DFT results

* KVO3 (Pbcm): r2SCAN volume 15.7 Å³/atom; vs lab value: volume 15.87 Å³/atom (diffraction)
* LaCoInO5 (C2/c): r2SCAN+U volume 14.6 Å³/atom
* MnN<sub>2</sub> (P-4m2, #115): r2SCAN volume 12.6 Å³/atom
* PbGe2O6 (P-31m): r2SCAN volume 10.8 Å³/atom
* praseodymium cobaltite (Cmcm, #63): r2SCAN+U volume 14.7 Å³/atom; vs lab value: PrCoO3 (Pm-3m): volume 10.80 Å³/atom (diffraction)
* Ba<sub>14</sub>Fe<sub>6</sub>O<sub>11</sub>(AsO<sub>4</sub>)<sub>8</sub> (C2, #5): r2SCAN+U volume 15.2 Å³/atom
* Mn2TiSi (Fm-3m): r2SCAN volume 11.9 Å³/atom
* SrCuC (P-1, #2): r2SCAN volume 17.6 Å³/atom
* YBiIrSe<sub>5</sub> (Pmc2<sub>1</sub>, #26): r2SCAN+rVV10 volume 22.6 Å³/atom
* monoclinic strontium iron tungstate: r2SCAN volume 12.4 Å³/atom; vs lab value: volume 12.57 Å³/atom (diffraction)
* Cu<sub>2</sub>SnTaTe<sub>5</sub> (P6<sub>3</sub>mc, #186): r2SCAN+rVV10 volume 27.3 Å³/atom
* AgHf<sub>2</sub>O<sub>3</sub>(BO<sub>3</sub>) (Pc, #7): r2SCAN volume 11.8 Å³/atom